DFT results

Formula & Symmetry & Case & Method & Remark & Result & experiment \\
\hline
NdSb (100)/rhombohedral MoS2 (0001) & - & - & r2SCAN+rVV10 & this method failed a lab check: work of separation & ideal work of separation 0.46 J m⁻² & - \\
AlAsSb (81.25% Sb)/In0.5625Ga0.4375As0.0625P0.9375 heterojunction grown on InP(001) & - & - & HSE06+SOC & - & band offset CBM(second layer) − CBM(first layer) -0.420 eV; band offset VBM(first layer) − VBM(second layer) 0.545 eV; calculated Eg(first layer) 1.197 eV; calculated Eg(second layer) 1.322 eV & - \\
Si & Fd-3m & - & HSE06 & - & calculated band gap Eg 1.13 eV & Si (diamond cubic, Fd-3m): band gap 1.12 eV (300 K, absorptance spectroscopy with Tauc analysis) \\
Pt (111)/KBr (110) stack & - & - & r2SCAN+rVV10 & this method failed a lab check: a work of adhesion's change between two substrates & ideal work of separation 0.60 J m⁻²; metal–substrate work of adhesion Wa (not exceeding 2σ_metal) 0.60 J m⁻²; Young–Dupré contact angle 136 degrees & - \\
Pmc21 AlGaN2(100) [wurtzite (11-20)] on F-43m ZnS(110) & - & - & r2SCAN+rVV10 with HSE06 band edges & - & band offset VBM(film) − VBM(substrate) -0.03 eV; band offset CBM(film) − CBM(substrate) 0.95 eV & - \\
Ho/6H-SiC (0001) & - & - & r2SCAN with HSE06 band edges & this method failed its lab check; 4f levels left out & ΦBn 1.35 eV; ΦBp 1.56 eV & - \\
NiF2 (100)/SnSe (010) [Cmcm] & - & - & r2SCAN+rVV10 & - & ideal work of separation 0.36 J m⁻²; shortest nearest-neighbour distance across the interface 3.00 Å; interfacial dipole shift 0.83 eV & - \\
NaTlO2 (10-14)/LiCoO2 (0001) & - & - & r2SCAN+rVV10 & - & ideal work of separation 1.18 J m⁻²; shortest nearest-neighbour distance across the interface 1.85 Å; interfacial dipole shift 1.66 eV & - \\
SiO2/Si(001) interface with Al substituted for Si, modeled with a dimer & - & areal density 1.69 × 10¹⁴ cm⁻² & HSE06 & an idealized interface; this method failed its lab check & interfacial segregation energy (Si bulk reference) -1.00 eV & - \\
Cr (110)/Si-terminated La2SiO5 (010) stack & - & - & r2SCAN+rVV10 with HSE06 band edges & the interface didn't stay intact & ΦBn 2.19 eV & - \\
P21/c Pd7Se2(001) on Pnma CaSnO3(010) & - & - & r2SCAN+rVV10 & - & shortest nearest-neighbour distance across the interface 2.14 Å; interfacial dipole shift -0.37 eV & - \\
YSi/Si (100), with segregated Ga & - & - & r2SCAN with HSE06 band edges & this method failed its lab check & ΦBn 0.37 eV; ΦBp 0.75 eV & - \\
Si-site In at the interface of TiSi2(311) (C54 structure) with silicon (111) & - & areal density 0.43 × 10¹⁴ cm⁻² & r2SCAN & the contact is strongly strained; the reference site may not be converged; an idealized interface; this method failed its lab check & interfacial segregation energy (Si bulk reference) -1.39 eV; E_seg (bulk C54-TiSi2 → interface) -1.23 eV & - \\
Nb (110)/corundum-structured Al2O3 (11−20) stack & - & - & r2SCAN+rVV10 & - & interface distance d_int 1.65 Å & - \\
Zn0.1875Mg0.8125Se/MgS on GaAs(001) & - & - & HSE06+SOC & - & band offset CBM(second layer) − CBM(first layer) 0.260 eV; band offset VBM(first layer) − VBM(second layer) 1.056 eV; calculated Eg(first layer) 3.219 eV; calculated Eg(second layer) 4.534 eV & - \\
BiGaO3 (001)/BaSiN2 (010) & - & - & r2SCAN+rVV10 & - & ideal work of separation 0.48 J m⁻²; shortest nearest-neighbour distance across the interface 2.75 Å; interfacial dipole shift 2.17 eV & - \\
LiO (0001)/SrMg2N2 (0001) & - & - & r2SCAN+rVV10 & - & ideal work of separation 1.82 J m⁻²; shortest nearest-neighbour distance across the interface 1.60 Å; interfacial dipole shift -1.14 eV & - \\
Ti (10-10)/Rb2S5 (001) & - & - & r2SCAN+rVV10 & - & shortest nearest-neighbour distance across the interface 2.27 Å; interfacial dipole shift 0.38 eV & - \\
RuAl(110) on PtSi(210) (MnP structure) & - & - & r2SCAN+rVV10 & - & interface distance d_int 1.74 Å & - \\
GaAs/GeSn (3.125% Sn) heterojunction grown on GaAs(110) & - & - & HSE06+SOC & this method failed a lab check: barrier for electrons & band offset CBM(second layer) − CBM(first layer) -0.075 eV & - \\
Re (0001)/SiO2 (101) [P4_12_12] & - & - & r2SCAN+rVV10 & - & shortest nearest-neighbour distance across the interface 2.08 Å; interfacial dipole shift -2.00 eV & - \\
AlAsSb (93.75% Sb)/AlGaSb (87.5% Al) heterojunction grown on GaSb(110) & - & - & HSE06+SOC & - & band offset CBM(second layer) − CBM(first layer) 0.005 eV; band offset VBM(first layer) − VBM(second layer) -0.110 eV; calculated Eg(first layer) 1.481 eV; calculated Eg(second layer) 1.376 eV & - \\
1L-ZnPS3/1L-WSe2 & - & - & r2SCAN+rVV10 with HSE06 band edges & - & band offset CBM(top layer) − CBM(bottom layer) 0.179 eV & - \\
Pm-3m AuZn(110) on Cmc21 Zn2PN3(100) & - & - & r2SCAN+rVV10 & this method failed a lab check: work of separation & ideal work of separation 1.82 J m⁻² & - \\